Calculated properties

Within PET-OMAD-S (machine-learned potential), 2H-CuGaO2 (P63/mmc) (-1.5% biaxial strain in the (0001) plane) is found to have a volume of 11 Å³/atom. In experiments on unstrained CuGaO2 (R-3m), the volume is 11.32 Å³/atom (diffraction).
Within DFT (PBE), Al$_{4}$N$_{3}$P (#6) is found to have a calculated smallest direct gap of 0.520 eV.
CdHgZnSe$_{3}$ (#21) was studied in DFT (PBEsol), where its density equals 6.448 g/cm³, its mean distance to the nearest neighbour equals 2.551 Å, its lattice constant a equals 5.926 Å, its lattice constant b equals 18.05 Å and its lattice constant c equals 5.924 Å.
Within r2SCAN meta-GGA, Ca$_{2}$NbSnO$_{6}$ (#123) is found to have a density of states within about 0.2 eV of the Fermi level of 0.340 states/eV per atom.
Within PBEsol+D3, SrMgSe2 (R-3m) is found to have a lowest optical phonon at the zone centre (negative if imaginary) of 121.8 cm⁻¹.
Within DFT (PBE), CdInGaO4 (Imma) (-1.5% biaxial strain in the (100) plane) is found to have a volume of 13 Å³/atom.
Within r2SCAN meta-GGA, WS$_{2}$ (#194) is found to have a calculated band gap of 1.0 eV. When it is measured, the band gap is 1.35 eV (indirect, bulk).
Within PET-OMAD-S (machine-learned potential), Ge$_{2}$ScSb$_{3}$Te$_{4}$Se$_{4}$ (#8) is found to have a lowest optical phonon at the zone centre (negative if imaginary) of -85.01 cm⁻¹.